Within r2SCAN meta-GGA, orthorhombic Li7Cu2Si (Imma) is found to have a formation energy of -0.1 eV atom⁻¹.
Within r2SCAN meta-GGA, GdO(OH) (P-421m) is found to have a site magnetic moment (max.) of 6.86 μ_B, a saturation magnetisation μ_0M_s of 0.00 T and a lowest energy among non-FM spin configurations, referenced to FM of -3 meV per magnetic atom.
orthorhombic Ta3BN (Pnma) was studied in DFT (PBE), where its net magnetization equals 0.0 μB/atom.
SiONH (Cc) was studied in HSE06 hybrid DFT, where its calculated smallest valence-to-conduction band separation at the same k-point equals 6.51 eV, its ρ_calc equals 2.19 g cm⁻³ and its decomposition energy ΔE_d (compound minus competing phases) equals 4 meV per atom.
4H-CdI2 (P63mc) was studied in HSE06 hybrid DFT, where its calculated bandgap equals 3.2 eV. Experimentally, it has a band gap of 3.47 eV (an indirect gap, at an unstated temperature, from the absorption edge).
Within r2SCAN+U, rhombohedral ZnNiO2 (R-3m) is found to have a K_0 of 202 GPa.
triclinic Rb5AuSn4 (P-1) was studied in r2SCAN meta-GGA, where its formation energy equals -0.3 eV atom⁻¹.
Within r2SCAN+U, monoclinic Cs4NiO5 (C2/m) (remark: the magnetic order is undecided) is found to have a site magnetic moment (max.) of 0.79 μ_B, a saturation magnetisation μ_0M_s of 0.05 T and a lowest energy among non-FM spin configurations, referenced to FM of 0.0 meV per magnetic atom.
orthorhombic CrCl2 (Pnnm) was studied in r2SCAN+rVV10, where its formation energy equals -1.4 eV atom⁻¹. In experiments on CrCl2 (Pnnm), the formation enthalpy is -94.5 kcal/mol (orthorhombic, 298 K).
orthorhombic Lu4BiO4Br (Cmmm) was studied in r2SCAN meta-GGA, where its formation energy equals -3.0 eV atom⁻¹.
Within r2SCAN meta-GGA, tetragonal Ti2NbN2 (I4/mmm) is found to have a decomposition energy ΔE_d (compound minus competing phases) of 32 meV per atom.
rhombohedral NaRuO3 (R-3c) was studied in r2SCAN meta-GGA, where its site magnetic moment (max.) equals 1.29 μ_B, its saturation magnetisation μ_0M_s equals 0.00 T and its lowest energy among non-FM spin configurations, referenced to FM equals -171 meV per magnetic atom.
Within r2SCAN meta-GGA, Cs2Sr3I8 (R-3m) is found to have a net magnetization of 0.0 μB/atom.
Within r2SCAN+U, LiTiF3 (Fddd) is found to have a ρ_calc of 3.03 g cm⁻³ and a decomposition energy ΔE_d (compound minus competing phases) of 105 meV per atom.
rhombohedral Na2Cu5S5 (R3m) was studied in r2SCAN meta-GGA, where its formation energy equals -0.6 eV atom⁻¹.
orthorhombic K2TiAs2 (Ibam) was studied in DFT (PBE), where its V/N equals 32 Å³/atom.
Se3Br2 (C2/m) was studied in r2SCAN+D4, where its formation energy equals 0.0 eV atom⁻¹.
Within r2SCAN meta-GGA, V4Sb2H (I4/mmm) is found to have a net magnetization of 0.0 μB/atom.
trigonal Sn3Ge2Sb2Te8 (P-3m1) was studied in r2SCAN+rVV10, where its electronic DOS g(E_F) equals 0.014 per eV per atom.
Within r2SCAN meta-GGA, ArSi2O4 (F-43m) is found to have a net magnetization of 0.0 μB/atom.
Within G0W0@r2SCAN, PbSnS3 (Pnma) (start: r²SCAN) is found to have a lowest direct r2SCAN+G0W0 bandgap of 1.82 eV and an offset of the smallest direct gap above the band gap in G0W0 starting from r2SCAN of 0.04 eV. Experimentally, PbSnS3 (Pnma) has a band gap of 1.05 eV (orthorhombic).
Within DFT (PBE), Zr3Ti3CoZn2 (P-62m) is found to have a formation energy of -0.2 eV atom⁻¹.
Within r2SCAN meta-GGA, Nb2CAs MAX phase is found to have a modulus of rigidity (G) of 130 GPa and a tensile modulus of 325 GPa.
trigonal Cs2PoF6 (P31c) was studied in HSE06 hybrid DFT, where its V/N equals 23 Å³/atom.
Na2FeSiSe4 (I-4) was studied in r2SCAN meta-GGA, where its formation energy equals -0.8 eV atom⁻¹.
Within r2SCAN+U, Cs2AgCeI6 (Fm-3m) is found to have a formation energy of -1.5 eV atom⁻¹.
Within DFT (PBE), Ca2CuSi3 (Fmmm) is found to have a V/N of 20 Å³/atom.
rhombohedral DyMg7 (R-3m) (spin-restricted) was studied in DFT (PBE), where its K_0 equals 37 GPa.
orthorhombic LiCa2AlGe2 (Pmc21) was studied in r2SCAN meta-GGA, where its formation energy equals -0.7 eV atom⁻¹.
Li4Sc2MgB2 (P-6m2) was studied in r2SCAN meta-GGA, where its net magnetization equals 0.1 μB/atom.
Within r2SCAN meta-GGA, ScP3O9 (R32) is found to have an ε_∞ (r2SCAN) of 2.14.
tetragonal Cs2Si2S5 (I-42m) (compare: structure) was studied in LDA against the same structure, where its LDA energy above the lower-energy polymorph in the trial report equals 26 meV per atom.